Computed values

With revPBE, we obtain for beta-potassium sulfate a formation energy of -1.74 eV/atom. As measured, it has a formation enthalpy of -2.1288 eV/atom (arcanite, 298 K).
Calculations on γ′-trinickel aluminide with PBEsol yield a formation energy of -0.44 eV/atom. Experimentally, it has a formation enthalpy of -153.1 kJ/mol (cubic, 298 K).
Calculations on Eu1 K2 Se5 Si1 (P21/c) with r2SCAN yield a formation energy of -1.28 eV/atom.
With B3LYP, we obtain for SmRh2 (Fd-3m) a formation energy of -0.90 eV/atom. Experiment gives it a formation enthalpy of -196.5 kJ/mol (direct synthesis calorimetry at 1273 K).